First-principles data

Formula	Space group	System	observed	Functional	Volume [Å^3/atom]
Zr₄BN₃	Pm-3m	-	-	OFR2	12.5
In2TeS4	C2/m	-	-	BEEF-vdW	29.7
Pd₃Pt₃Ge₈	P2/m	P2/m ordering, 100% unlike pairs	-	DFT (r2SCAN)	17.5
Pb3In2Zn2P4	P-3m1	-	-	DFT (r2SCAN)	23.1
Ba₂MgB₂O₆	R-3m	-	volume 12.38 Å³/atom (diffraction)	DFT (PBEsol)	12.2
Na2ThP2	P-3m1	-	-	hybrid DFT (HSE06)	24.4
Ti₃Te	Pm-3n	+1% [001] uniaxial strain	-	r2SCAN+SOC	17.5
Sr₂NiO₃F	P4/nmm	-	-	PET-OMat-S (machine-learned potential)	14.0
La2CoSiGe	Cm	-0.8% uniaxial strain along [100]	-	DFT (r2SCAN)	22.7
CdAuF₅	P-1	biaxial ε∥ = -1.5%, (001) plane	-	hybrid DFT (HSE06)	17.2
cotunnite-type SnCl2	Pnma	started as P21/c	volume 26.49 Å³/atom (diffraction)	vdW-DF-cx	24.5
Sc₄As₂Se₃	C2/m	-	-	DFT (r2SCAN)	23.3